{"compound": "beta-magnesium molybdate", "space_group": "C2/m", "system": "-0.75% biaxial strain in the (001) plane", "method": "hybrid DFT (HSE06)", "calculated minimum direct band gap [eV]": 5.379, "strain energy [meV per atom]": 1.024, "average of the two in-plane principal stresses (tension taken as positive) [GPa]": -1.364, "measured": "MgMoO4 (C2/m): optical gap = 4.97 eV (the energy at which the edge's Urbach tails converge, from 100 to 500 K, by optical absorption, on a single crystal)"}
{"compound": "tetragonal Ir₃Pt₂Al₅", "space_group": "P4/mmm", "system": "+2% biaxial strain in the (001) plane, other dimensions held", "method": "DFT (PBEsol)", "density of electronic states g(E) within roughly 0.2 eV on either side of the Fermi level [states/eV per atom]": 0.267, "strain energy [meV per atom]": 15.94, "average of the two in-plane principal stresses (tension taken as positive) [GPa]": 9.014}
{"compound": "rhombohedral AuAgO₂", "space_group": "R3̄m", "method": "mBEEF", "atomic volume [Å3/atom]": 15.3}
{"compound": "C40 tungsten silicide", "system": "+1% uniaxial strain along [0001]", "method": "DFT (PBEsol)", "strong-absorption onset (α = 10 μm⁻¹) [eV]": 1.178, "reflectance at 589 nm [%]": 55.23, "index of refraction at 589 nm": 5.201, "extinction coefficient at 589 nm": 2.832, "index of refraction at 193 nm": 2.307, "extinction coefficient at 193 nm": 3.667, "measured": "unstrained WSi2 (C11b, I4/mmm): refractive index = 3.793 (single crystal, at 400 nm, in the basal plane, reflectivity and ellipsometry)"}